DFT results

hexagonal tungsten monocarbide in P$\bar{6}$m2, -3% uniaxial deformation along [11$\bar{2}$0] by SOGGA => volume 10.1 Å³/atom [measured: unstrained WC (P-6m2): volume 10.32 Å³/atom (diffraction)]
FeCo$_{3}$Si$_{2}$ in C2/m, at p = 10 GPa by DFT (r2SCAN) => density of states within about 0.2 eV of the Fermi level 0.665 states/eV per atom, spin polarisation near the Fermi level -50.61 %, largest spin moment on one atom 2.828 μB